Calculated properties

According to an optimally tuned hybrid with spin-orbit coupling, orthorhombic cesium lead tribromide (at the r2SCAN+rVV10 geometry) has a calculated band gap of 2.37 eV.
At the PBE0 level, CdCl2-type NiI2 (R-3m) (remark: of the electrons alone, at long wavelengths) shows a refractive index of 2.15 and a birefringence of 0.498.
At the BEEF-vdW level, B20 rhenium monosilicide shows a lattice constant a of 4.794 Å. Experimentally, it has a = 4.775 Å (powder).
At the BEEF-vdW level, B2 rhodium aluminide (Pm-3m) shows a volume of 13.6 Å³ per atom.
According to HSEsol, C15 NbCr2 (Fd-3m) has a volume of 13.2 Å³ per atom. In experiments on it, the volume is 14.13 Å³/atom (diffraction).
According to HSE06, CsCl-type cesium iodide has a static permittivity of 8.6. In the lab, CsI (Pm-3m) shows a static permittivity of 6.6 (300 K).
At the BLYP level, Cs2ZnGe3S8 (P21/c) shows an energy of formation of -0.75 eV per atom.
According to B3LYP, tungsten(VI) oxytetrachloride (WOCl4) (I4) (remark: it relaxed far from the starting structure; the highest polar mode's) has a TO phonon at Γ of 890 cm⁻¹.
According to PBE0, HgCl2 (Pnma) (on the r2SCAN+rVV10 structure) (remark: it relaxed far from the starting structure) has a calculated band gap of 4.86 eV. Experiment gives it a band gap of 4.4 eV.
According to r2SCAN+rVV10, La4Cu6MnS10 (P-1) has a volume of 19.1 Å³ per atom. Measurements on La4Cu6MnS10 (P-1) find a volume of 19.36 Å³/atom (diffraction).
According to LAK, Heusler Mn2VAl (Fm-3m) has a spin moment of Mn of 3.55 μB and a spin moment of V of 2.23 μB. When Mn2VAl (Fm-3m) is measured, the ordered moment is 1.5 μB (L21, for Mn, 298 K, neutron powder diffraction) and the ordered moment is 0.9 μB (for V, by neutron diffraction).
At the MS2 level, CdCl2-type nickel(II) chloride shows a calculated band gap of 2.44 eV. As measured, it has a band gap of 4.7 eV.
At the HSE06+D3 level, scheelite-type strontium molybdate shows a highest phonon at Γ with LO-TO splitting of 952 cm⁻¹.
According to revPBE, orthorhombic palladium disulfide (remark: it relaxed far from the starting structure) has an energy of formation of -0.26 eV per atom. In experiments on PdS2 (Pbca), the formation enthalpy is -19 kcal/mol, or -0.275 eV/atom.
At the HSEsol level, YB6 (Pm-3m) shows a volume of 9.6 Å³ per atom.
At the r2SCAN+D4 level, CsCl-type cesium bromide (Pm-3m) (remark: without LO-TO splitting) shows a top optical phonon of 72 cm⁻¹. In experiments on it, the highest zone-centre phonon is 76.39 cm⁻¹ (measured phonon dispersion).